First-principles data

Ni8Al2P in Immm by MACE-MPA-0 (machine-learned potential) -> volume 11.6 Å³/atom
CaTeF6 in C2/m by PET-MAD-S 1.6 (machine-learned potential) -> volume 18.8 Å³/atom
AgAlSTe in P1, P1 order with 58% unlike pairs by SevenNet-l3i5 (machine-learned potential) -> volume 26.3 Å³/atom
bromoform (CHBr3) in P63, at 3 GPa by HSE06+D3 -> volume 20.5 Å³/atom
Sc3CoGa3Ge2 in P-62m by MACE-MPA-0 (machine-learned potential) -> volume 17.0 Å³/atom
CoCu in P-3m1, at 5 GPa by PET-OMat-S (machine-learned potential) -> volume 11.0 Å³/atom
Sc4BiSe3 in Pmmm by DFT-r2SCAN -> volume 22.1 Å³/atom
Mn3Ni5 in Cmmm, -2% uniaxial strain along [010] by PET-OMat-S (machine-learned potential) -> volume 11.7 Å³/atom
Hf4MgGaN2 in P-6m2 by PET-OMat-S (machine-learned potential) -> volume 16.5 Å³/atom
Ti3Sn in Pm-3m by DFT-HSE06 -> volume 17.8 Å³/atom
MnCo2Pt8 in C2/m by PET-OMat-S (machine-learned potential) -> volume 14.7 Å³/atom
Sn4SiGe3 in R3m, +1.5% uniaxial strain along [0001] by GFN1-xTB (tight binding) -> volume 28.4 Å³/atom
MgSn2S2Se in I4mm by DFT-r2SCAN -> volume 24.3 Å³/atom
LiAcFeH6 in P3m1 by DFT-HSE06 -> volume 9.9 Å³/atom
Rh4CuZnGa2 in P4/mmm, P4/mmm order with 33% unlike pairs by PET-MAD-S 1.6 (machine-learned potential) -> volume 13.2 Å³/atom
Cd2Mg3S3Se2 in Imm2, -1.6% biaxial strain in the (010) plane by DFT-PBEsol -> volume 24.4 Å³/atom
Pt4NiCu5 in P4/mmm, -1% biaxial strain in the (001) plane by EAM (force field) (remark: doubtful: it relaxed to a cell whose proportions differ from the given one's by over 8%) -> volume 12.4 Å³/atom
MgBi2O4 in C2/m by DFT-HSE06 -> volume 14.6 Å³/atom
Ta2TiSiC4 in P3m1 by PET-MAD-S 1.6 (machine-learned potential) -> volume 12.9 Å³/atom
CdHg2ZnTe4 in R3m by DFT-r2SCAN -> volume 33.7 Å³/atom
wolframite-type nickel molybdate, -0.8% uniaxial strain along [010] by DFT-PBEsol -> volume 10.2 Å³/atom
Fe4Pd3Ni in I4/mmm by DFT-PBEsol -> volume 12.6 Å³/atom
Pb2ScBiO6 in R-3 by DFT-r2SCAN -> volume 14.2 Å³/atom
Ir3Cu in I4/mmm by DFT-r2SCAN -> volume 13.7 Å³/atom
InB3N4 in Amm2 by DFT-r2SCAN -> volume 9.8 Å³/atom
Rb2I3BrF2 in I4mm by PET-MAD-S 1.6 (machine-learned potential) -> volume 34.2 Å³/atom
ordered Hg0.5Cd0.5Te in R3m by DFT (LDA) -> volume 33.8 Å³/atom
Ag5Tl3 in C2/m by DFT-HSE06 (remark: doubtful: the cells may differ in a second way, such as a distortion that only some of them made, so their differences needn't come from the stated change) -> volume 21.4 Å³/atom
Ba2WCuO6 in I4/mmm, +1% biaxial strain in the (001) plane by SevenNet-0 (machine-learned potential) -> volume 14.2 Å³/atom [experiment: unstrained Ba2WCuO6 (I4/m): volume 13.37 Å³/atom (diffraction)]
C14H16Cl2N2O6 in P-1, at 1.5 GPa by rVV10 -> volume 8.7 Å³/atom [experiment: C14H16Cl2N2O6 (P-1) at ambient pressure: volume 9.91 Å³/atom (180 K, diffraction)]
ordered Sn0.75Si0.25 in I-42d by GAM -> volume 25.5 Å³/atom
Ba2PbS3 in P-3m1 by PBEsol+D3(BJ) -> volume 28.9 Å³/atom